Computed values

BaSr3Ge2Se8 (space group Pm, monoclinic) by GGA-PBEsol (remark: doubtful) -> mean electronic dielectric constant ε_∞ 6.556, static refractive index n(0) averaged over directions 2.560
NaIn2Br3 (space group Immm) by r2SCAN+rVV10 -> electron effective mass 0.42 m₀
Ga4P2AsSb (space group P-4m2, tetragonal) by GFN1-xTB (tight binding) (remark: without LO-TO splitting) -> ω_max(Γ) 320 1/cm
V6WO12 (space group R-3, rhombohedral), constrained to the In6WO12 lattice by GGA-PBEsol -> net magnetic moment μ 0.63 μ_B/atom
Ge3S2Se (space group Cmcm, orthorhombic) by GGA-PBEsol -> heat of formation -0.26 eV/atom
Ca2Hf3ZrIr4 (space group C222) by GGA-PBEsol -> v_L (polycrystal) 3.949 km/s, polycrystalline shear wave velocity 1.741 km/s, elastic-constant Debye temperature T_D 210.0 K
Al2PSb (space group Pmn21) by WC -> calculated band gap 0.43 eV
Mg3HgTe4 (space group P-43m, cubic), uniaxially strained by -1.5% along [001] by AM05 -> lowest Γ-point phonon frequency excluding acoustic modes (imaginary reported as negative) 32.03 1/cm
tetragonal YSi2, uniaxially strained by -1.5% along [100] by HSE -> calculated band gap 0.00 eV; vs measured: unstrained YSi2 (phase not stated): band gap 0 eV (metallic, no gap)
Pd3Al (space group I4/mmm, tetragonal) by PET-OMAD-S (machine-learned potential) -> second-order elastic constant C44 84.57 GPa, Poisson's ratio (Hill) 0.382
AuCu (space group Pmmn, orthorhombic) by r²SCAN (remark: doubtful: two programs disagree under PBEsol) -> cell length c 6.054 Å
MnAu4 (space group I4/m, tetragonal) by r²SCAN -> volume per atom 17.0 Å3/atom
B3As2Sb (space group I-4m2, tetragonal), (001) biaxial strain, ε = +2% by r²SCAN -> strain along the (001) plane normal -1.018 %
WAlO4 (space group Cmmm, orthorhombic) by GGA-PBEsol -> lowest Γ-point phonon frequency excluding acoustic modes (imaginary reported as negative) 150.2 1/cm
CdSnF6 (space group Fm-3m) by GGA-PBEsol -> ε_s 5.3
Cd4Zn2Se5Te (space group P3m1, trigonal), at 2 GPa by r²SCAN (remark: without LO-TO splitting) -> ω_max(Γ) 232 1/cm
BaTiO3 (space group Amm2, orthorhombic) by MGGAC -> calculated band gap 2.87 eV; vs measured: BaTiO3 (tetragonal, P4mm): band gap 3.3 eV
La5Si2O12 (space group C2/m, monoclinic) by GGA-PBEsol -> heat of formation -3.15 eV/atom
BP (space group R-3m, rhombohedral) by r2SCAN+D3(BJ) -> volume per atom 11.5 Å3/atom; vs measured: BP (F-43m): volume 11.77 Å³/atom (diffraction)
InAl3N2As2 (space group P3m1, trigonal) by rMS-RPBEl -> density of states within about 0.2 eV of the Fermi energy 0.095 states/eV per atom
Mg3Sr (space group Fm-3m, cubic) by r²SCAN -> v_L (polycrystal) 4.578 km/s, polycrystalline shear wave velocity 2.581 km/s, elastic-constant Debye temperature T_D 280.9 K
Mg3CuO4 (space group Pm-3m) by mBEEF -> density of states within about 0.4 eV of the Fermi energy 0.171 states/eV per atom
TaCuPtPd (space group I-4m2, tetragonal) by GGA-PBEsol -> volume per atom 14.5 Å3/atom
ZnCdAt4 (space group P222_1, orthorhombic), +5.4% [010]/[001] shear strain by HSE -> mean nearest-neighbour distance 2.786 Å, shortest bond length from Cd to its first coordination sphere 2.894 Å, maximum distance from Cd to its first-shell neighbors 2.908 Å